compound & symmetry & case & experiment & theory & remark & result \\
\hline
SnF$_{4}$ & I-43m, cubic & at 6 GPa & - & HSE06+D3 & - & lowest optical phonon at the zone centre (negative if imaginary) -134.7 cm⁻¹ \\
VNi$_{2}$PO$_{7}$ & Cm, monoclinic & - & - & r2SCAN+rVV10 & - & largest spin moment on one atom 1.682 μB \\
AlAuZr & F-43m, cubic & +1% biaxial strain in the (001) plane & - & DFT-r2SCAN & - & volume 21 Å³/atom \\
CaCo3B & Pm-3m & - & - & DFT-r2SCAN & - & spin polarisation near the Fermi level -10.97 %; largest spin moment on one atom 1.565 μB \\
ZnHfN2 & R-3m & - & - & M06 & - & theoretical band gap 3.4 eV \\
NbTi$_{4}$HfN$_{6}$ & P4/mmm, tetragonal & - & - & DFT-r2SCAN & - & formation energy -1.8 eV/atom \\
Sn$_{3}$CdTe$_{4}$ & P4/mmm, tetragonal & - & - & r2SCAN+SOC & - & volume 31 Å³/atom \\
ordered Hg$_{0.25}$Zn$_{0.5}$Cd$_{0.25}$S$_{0.25}$Se$_{0.75}$ & Cm, monoclinic & +1.5% biaxial strain in the (001) plane, other dimensions held & - & DFT-HSE06 & without LO-TO splitting & highest zone-center phonon 257 cm-1 \\
LaKCsFrI$_{6}$ & F-43m, cubic & - & - & DFT-r2SCAN & - & highest zone-centre vibration of the computed cell 147.0 cm⁻¹ \\
ScMgNO & Pmma, orthorhombic & - & - & DD-r2SCANH & - & theoretical band gap 4.1 eV \\
ordered VNbMo$_{0.5}$W$_{0.5}$P$_{3}$ & R3, rhombohedral & - & - & DFT-PBEsol & - & volume 14 Å³/atom \\
Ga$_{3}$SrSi & I4mm, tetragonal & - & - & DFT-r2SCAN & doubtful & density of states within about 0.2 eV of the Fermi level 0.213 states/eV per atom \\
half-Heusler SnPtZr & - & - & - & DFT-PBEsol & - & volume 21 Å³/atom \\
SnMgSe$_{2}$ & P-3m1, trigonal & - & - & DFT-PBEsol & - & lowest optical phonon at the zone centre (negative if imaginary) 63.63 cm⁻¹; mean lattice thermal conductivity at 300 K 1.639 W/(m K); lattice thermal conductivity across the c axis at 300 K 1.543 W/(m K); lattice thermal conductivity along the c axis at 300 K 1.829 W/(m K); mean lattice thermal conductivity at 300 K with a single isotope of each element 1.649 W/(m K) \\
BaLaHf2O6 & P4/mmm & - & - & MACE-MPA-0 (machine-learned potential) & without LO-TO splitting & highest zone-center phonon 619 cm-1 \\
PbGe2Si5 & I-42m & - & - & DFT-r2SCAN & - & electron effective mass 0.24 m_e \\
ordered In$_{1.5}$Al$_{0.5}$S$_{3}$ & Cm, monoclinic & at 2 GPa & - & r2SCAN+D3(BJ) & - & volume 21 Å³/atom \\
tetragonal rutile SnO$_{2}$ & - & - & volume = 11.91 Å³/atom (diffraction) & BEEF-vdW & - & volume 13 Å³/atom \\
Pd3Cu2Ge & Cmmm & -2% uniaxial strain along [010] & - & DFT-r2SCAN & - & volume 14 Å³/atom \\
ScSbCo$_{2}$O$_{6}$ & R3, rhombohedral & - & - & DFT-HSE06 & not the ground state & hole mass (harmonic mean over directions) 4.224 m_e; largest spin moment on one atom 2.679 μB \\
Zn4SSeTe2 & P-42m & - & - & DFT-PBEsol & - & bulk modulus 59 GPa \\
AlInGa2As3Sb & Amm2 & - & - & TASK & - & theoretical smallest direct gap 0.503 eV \\
Pt2CdB & P-3m1 & - & - & DFT (LDA) & - & formation energy -0.2 eV/atom \\
TiMoWC$_{3}$ & P-6, hexagonal & - & - & DFT-HSE06 & - & theoretical band gap 0.0 eV \\